TaSnSe4 in P2/m was studied in r2SCAN+D3(BJ), where its V/N equals 25.0 Å³ per atom.
ScGa2Al2N5 in P1 was studied in PET-OMat-S+D3(BJ) (machine-learned potential), where its V/N equals 9.4 Å³ per atom.
Cu2InGaO4 in P-3m1 (-2% uniaxial strain along [0001]) was studied in DFT-PBE, where its m_e* equals 0.49 m_0.
rhombohedral Al5P3N2 in #160 was studied in DFT-PBE, where its E_f equals -0.61 eV/atom.
Within PET-OMAD-S (machine-learned potential), trigonal Sc5AlN6 in #157 is found to have a K_0 of 164 GPa.
Within DFT-PBEsol, rhombohedral In6WO12 in #148 (+1.5% (0001) biaxial strain) is found to have a perpendicular strain ε_⊥ along the (0001) normal of -1.283 %.
MgScGaO4 in R3m was studied in GW (G0W0@PBE), where its computed band gap equals 4.84 eV.
monoclinic Ta2NbPAs2 in #6 was studied in DFT-r2SCAN (remark: doubtful: it includes the strain energy of another functional's geometry), where its E_f equals -0.29 eV/atom.
monoclinic CrSeO4 in #15 was studied in TPSS (remark: doubtful: it includes the strain energy of another functional's geometry), where its E_f equals -0.85 eV/atom.
As measured, V3Ge (Pm-3n) has a volume of 13.48 Å³/atom (diffraction). Within DFT-PBEsol, A15 V3Ge in Pm-3n is found to have a V/N of 13.0 Å³ per atom.
In experiments on AlN (P63mc), the shear modulus is 137 GPa (ceramic, 298 K, hot-pressed) and the Young's modulus is 340 GPa (98% AlN ceramic). cubic aluminum nitride in #216 was studied in TPSS, where its Hill-averaged shear modulus G_H equals 121.2 GPa, its E_VRH equals 302.6 GPa, its elastic modulus C11 equals 287.8 GPa, its elastic modulus C12 equals 157.1 GPa and its elastic modulus C44 equals 183.0 GPa.
An ultrathin sheet of titanium dibromide (uniaxially strained by +2.4% along a shortest lattice vector) was studied in DFT-HSE06, where its valence band maximum below the vacuum level equals 4.86 eV.